Calculated properties

We ran DFT (LDA) on stishovite (silica) (space group P42/mnm) (-1.2% uniaxial strain parallel to [110]) and found that its E_strain is 2.175 meV/atom and its uniaxial stress (tension positive) is -7.692 GPa. We ran PET-OMAD-S+D3(BJ) (machine-learned potential) on AgCu3Br4 (space group P-43m) (remark: without LO-TO splitting) and found that its highest optical phonon frequency at Γ is 188 cm^-1. Experimentally, unstrained InSb (F-43m) has a volume of 34.12 Å³/atom (diffraction). We ran DFT (r2SCAN) on wurtzite indium antimonide (biaxial ε∥ = +1.6%, (0001) plane) and found that its average volume per atom is 36.1 A^3/atom. When SnSiO4 (space group I41md) (on the lattice of SnGeO4) is calculated with DFT (PBE), the mean nearest-neighbour distance is 1.863 Å and the mean Si-site bond distance (CN = 6) is 1.908 Å. We ran bond-order (force field) on Cd3SeTe2 (space group Imm2) (+2.25% biaxial strain in the (001) plane) and found that its average volume per atom is 32.3 A^3/atom. When CdHgSe2 (space group P-4m2) (+1% biaxial strain in the (001) plane) is calculated with WC, the E_strain is 0.536 meV/atom and the average in-plane stress (tensile positive) is 0.321 GPa. When TiSi4C4Sn (space group P3m1) is calculated with PET-MAD-S 1.6 (machine-learned potential), the formation enthalpy is 0.21 eV/atom. When MnCoSb2As2 (space group Pm) (at 12 GPa) is calculated with DFT (LDA), the net magnetic moment μ is 0.10 μ_B/atom. When ordered Sn0.125Ge0.75Si0.125 (space group P3m1) is calculated with GFN1-xTB (tight binding), the theoretical VBM–CBM gap is 0.00 eV. When BaSb2 (space group C2/m) is calculated with DFT (PBE), the formation enthalpy is -0.67 eV/atom. When Pb2Ge2Se2TeS (space group Pm) is calculated with rVV10, the effective mass of electrons is 0.35 m0. We ran DFT (LDA) on WSeTe (space group P63mc) (biaxial ε∥ = -0.75%, (0001) plane) and found that its E_strain is 1.605 meV/atom and its average in-plane stress (tensile positive) is -1.586 GPa. We ran CHGNet 0.3.0 (machine-learned potential) on WNbO5 (space group Amm2) (remark: without LO-TO splitting) and found that its highest optical phonon frequency at Γ is 695 cm^-1. We ran PBE+D3(BJ) on SnZrS3Se (space group P3m1) (at the lattice parameters of VSnS3Se) and found that its density of electronic states g(E) within roughly 0.2 eV on either side of the Fermi level is 0.084 states/eV per atom. We ran DFT (r2SCAN) on SnSi2 (space group Fm-3m) and found that its density of electronic states g(E) within roughly 0.2 eV on either side of the Fermi level is 0.550 states/eV per atom and its mean Fermi velocity ⟨vF⟩ is 11.57 10⁵ m/s. When In3GaSbAs3 (space group Pm) (-1.5% biaxial strain in the (001) plane) is calculated with DFT (PBE), the maximum first-shell As–neighbour separation r_max is 2.753 Å and the perpendicular strain ε⊥ along the (001) normal is 1.056 %.